DFT results

* Ba4Sr12LaAsS16 (space group I4/m): r2SCAN+rVV10 shear modulus 33 GPa, Young's modulus 83 GPa
* Co1 Fe2 Ni1 Pt2 (space group Fdd2): r²SCAN shear modulus 70 GPa, Young's modulus 189 GPa
* TlDyS2 (space group R-3m): r2SCAN+rVV10 shear modulus 31 GPa, Young's modulus 77 GPa
* K1 Mo8 O32 Pb7 (space group P-4): r²SCAN shear modulus 26 GPa, Young's modulus 69 GPa
* Cs1 Sb2 Sc6 Te7 (space group P-31m): r2SCAN+rVV10 shear modulus 11 GPa, Young's modulus 28 GPa
* Co5 Ge7 Rh16 (space group P4/mmm): r²SCAN shear modulus 80 GPa, Young's modulus 212 GPa
* C3 Ti1 V2 (space group C2/m): r²SCAN shear modulus 220 GPa, Young's modulus 531 GPa
* Al4 Cs2 Cu1 Si2 (space group I4/mmm): r2SCAN+rVV10 shear modulus 25 GPa, Young's modulus 60 GPa
* Ni1 Pd2 Si3 (space group Pnma): r²SCAN shear modulus 70 GPa, Young's modulus 185 GPa
* Gd2 O7 Zr2 (space group Amm2): r²SCAN shear modulus 91 GPa, Young's modulus 233 GPa [measured: Gd2 O7 Zr2 (Fd-3m): shear modulus 80 GPa (powder), Young's modulus 236 GPa (ultrasonic pulse-echo)]
* Co2 Cr1 V1 (space group Fm-3m): r²SCAN shear modulus 94 GPa, Young's modulus 245 GPa
* CaLaTe2 (space group P4/mmm): r2SCAN+rVV10 shear modulus 28 GPa, Young's modulus 71 GPa
* Rh2TaVO8 (space group Imm2): r2SCAN+rVV10 shear modulus 86 GPa, Young's modulus 231 GPa
* N1 O6 Ta3 (space group Cc): r2SCAN+rVV10 shear modulus 70 GPa, Young's modulus 186 GPa
* Al2 Y1 (space group Cmmm): r²SCAN shear modulus 48 GPa, Young's modulus 118 GPa
* Al12 As15 Ga4 Si1 (space group I-43m): r²SCAN shear modulus 38 GPa, Young's modulus 97 GPa